According to HSE06, Ti3S (R-3c, no. 167) has a calculated VBM–CBM gap of 0.0 eV. As measured, Ti3S (phase not stated) has a band gap of 0 eV (metallic, no gap).

At the PBEsol level, Au3InSnBi (R3, no. 146) (+5.4% shear, axes [11-20] and [1-100]) (remark: without LO-TO splitting) shows a highest optical phonon frequency at Γ of 152 1/cm.

According to HSE03, MnPt5 (Cmmm, no. 65) has a magnetic moment of 1.0 μB/atom.

At the HISS level, A15 Mo3Sn (Pm-3n) shows a cell volume per atom of 16 Å³ per atom.

According to PET-OMat-S (machine-learned potential), CaIrCoSi2 (I-4m2, no. 119) has a Hill-averaged shear modulus GH of 81.10 GPa, a polycrystalline Young's modulus (Hill) of 200.5 GPa, an elastic modulus C11 of 235.0 GPa, an elastic modulus C12 of 86.83 GPa, an elastic modulus C13 of 74.41 GPa and an elastic modulus C33 of 202.0 GPa.

According to PET-OMat-S (machine-learned potential), Al2TeSe4 (I4/m, no. 87) (pressure: 1 GPa) has a cell volume per atom of 27 Å³ per atom.

According to evGW0@r²SCAN, OF2 (I41/amd, no. 141) has a calculated VBM–CBM gap of 10.4 eV.

According to PET-OMAD-S (machine-learned potential), CsRbTe2 (Pmc21, no. 26) has a cell volume per atom of 40 Å³ per atom.

At the LDA level, Ca2CdO3 (P-3m1) (remark: doubtful: it includes the strain energy of another functional's geometry) shows a formation energy of -2.6 eV per atom.

According to PBEsol, BaAgAuF6 (C2) has a formation energy of -2.0 eV per atom.

According to r²SCAN, MgB2GeO6 (R-3, no. 148) has a calculated minimum direct energy gap of 5.530 eV.

At the HSEsol level, TiNi2Si2 (I4/mmm, no. 139) shows a DOS near EF (about ±0.2 eV) of 0.513 states/eV per atom.

According to r²SCAN, HfTiAu2 (P4mm) (at 7.5 GPa) has a cell volume per atom of 17 Å³ per atom.

At the vdW-DF3-opt1 level, Mg3Hg3Se5Te (P3m1, no. 156) shows a formation energy of -0.7 eV per atom.

At the r²SCAN+SOC level, Ag2Zn4AlSi (P-6m2, no. 187) shows a formation energy of 0.2 eV per atom.

According to r²SCAN, La2InSi (P4/mmm, no. 123) (constrained to the La2InGa lattice) (remark: doubtful) has a ⟨vF⟩ of 3.401 10⁵ m/s.

According to PET-MAD-S 1.6 (machine-learned potential), LuSc5N6 (P-3m1, no. 164) has a formation energy of -2.2 eV per atom.

At the GAM level, Pd5AgTe (P4/mmm, no. 123) shows a cell volume per atom of 18 Å³ per atom.

At the r²SCAN+SOC level, V5Ge (Cmmm) (remark: doubtful: it includes the strain energy of another functional's geometry) shows a formation energy of -0.2 eV per atom.

According to PBEsol, La5ScRh2Zn4 (I4mm) has a formation energy of -0.4 eV per atom.

According to MACE-MPA-0 (machine-learned potential), Ba2La2O5 (C2/m, no. 12) (constrained to the Ba2Y2O5 lattice) (remark: without LO-TO splitting) has a highest optical phonon frequency at Γ of 511 1/cm.

According to r²SCAN, TaZnAl2 (I-4m2, no. 119) (constrained to the WZnAl2 lattice) has a DOS near EF (about ±0.2 eV) of 0.320 states/eV per atom, a ⟨vF⟩ of 5.848 10⁵ m/s, a direction-averaged ωp of 4.597 eV, a Drude ħω_p (ab-plane component) of 4.568 eV, a bare c-axis plasma frequency ωp,c of 4.655 eV and a ρ × λ (directional average) of 14.85 10⁻¹⁶ Ω m².

At the LDA level, Hf2Nb2PdIn (Pm, no. 6) (remark: doubtful: it includes the strain energy of another functional's geometry) shows a Nb4PdIn–Hf4PdIn mixing energy (Cmmm endmembers as reference) of 42.16 meV/atom.

According to PET-OMAD-S (machine-learned potential), Al2Te4Se (I4/m) has a cell volume per atom of 29 Å³ per atom.

At the r²SCAN+D3(BJ) level, body-centered cubic Mo shows a DOS near EF (about ±0.2 eV) of 0.567 states/eV per atom, a ⟨vF⟩ of 8.360 10⁵ m/s, a direction-averaged ωp of 8.805 eV and a ρ × λ (directional average) of 6.128 10⁻¹⁶ Ω m². Measurements on it find a plasma energy of 7.5 eV. Measurements on Mo (Im-3m) find a product of resistivity and mean free path of 6.2 10⁻¹⁶ Ω m² (film, 295 K, by Fuchs' model, Fuchs-Sondheimer fit of resistivity against thickness).

According to HISS, MoRuNiAl (F-43m, no. 216) (remark: doubtful) has a softest optical mode frequency at q = 0 (negative if unstable) of 147.6 1/cm.

According to HSE12s, SrTiNb2O8 (C2/m) (on the lattice of SrGeNb2O8) has a calculated minimum direct energy gap of 5.017 eV.

At the r²SCAN level, ZrRhPdAl (F-43m) shows a formation energy of -0.9 eV per atom.

According to PBEsol, gamma-CuTi-type TiAg (+1.2% shear, axes [100] and [001]) (remark: without LO-TO splitting) has a highest optical phonon frequency at Γ of 302 1/cm.

At the rVV10 level, GaBrI2 (C2/m, no. 12) shows a formation energy of -0.9 eV per atom.

According to rVV10, Hf2TiS2Se4 (C2/m, no. 12) has a cell volume per atom of 24 Å³ per atom.

At the HSE06 level, MgHfN2 (I41/amd, no. 141) shows a calculated VBM–CBM gap of 1.8 eV.